trigonal LaLuCCl2 in #156 by r2SCAN+D4 => theoretical height of the onset of absorption above the band gap 0.01 eV
tetragonal NaBe4P3 in #123 by r2SCAN, of the electrons alone, at long wavelengths => birefringence 0.386, refractive index 2.776
marcasite-type osmium diantimonide by r2SCAN+rVV10 => theoretical band gap 0.50 eV [lab value: optical gap = 0.21 eV (at 298 K, by diffuse reflectance)]
TaOI2F in Immm by r2SCAN+rVV10 => theoretical band gap 0.44 eV